DFT results

rutile MgF2 by PBE0 → calculated energy gap 10.16 eV; vs measured: band gap = 12.0 eV
GaLiH4 (I41/a) by HSE → calculated energy gap 4.75 eV
Mg3Pd3InSb2 (P3m1) by r²SCAN → calculated energy gap 0.00 eV
Ga2RuPa (Cmcm) by r²SCAN → calculated energy gap 0.00 eV
SnI2 (P-3m1) by HSE → calculated energy gap 2.33 eV; vs measured: SnI2 (C2/m): optical gap = 2.57 eV (the direct exciton band, at 13 K, by polarised reflectivity, on a single crystal)
vacancy-ordered double perovskite ZrRb2Cl6 (Fm-3m) by HSE → calculated energy gap 4.84 eV
GaSe (P-6m2) by HSE → calculated energy gap 1.86 eV; vs measured: band gap = 1.97 eV (ε, single crystal, 300 K, indirect, extrapolated to zero pressure from high-pressure data, optical absorption)
BiNa2Rb (Pmmn) by HSE → calculated energy gap 0.30 eV
NaInS2 (R-3m) by HSE → calculated energy gap 2.83 eV; vs measured: band gap = 2.3 eV
Sn2BaI6 (R-3m) by HSE → calculated energy gap 2.35 eV
AlZnCa (Pnma) by r²SCAN → calculated energy gap 0.00 eV
WRbN2 (Fd-3m) by GGA-PBEsol → calculated energy gap 0.00 eV
K2Sr2Pt (P-3m1) by r²SCAN → calculated energy gap 0.00 eV
GaNHF (P3m1) by r2SCAN+rVV10 → calculated energy gap 4.04 eV
Ga3InSe6 (P1) by GW (G0W0@r2SCAN) → calculated energy gap 2.24 eV
KInS2 (R-3m) by r²SCAN → calculated energy gap 2.48 eV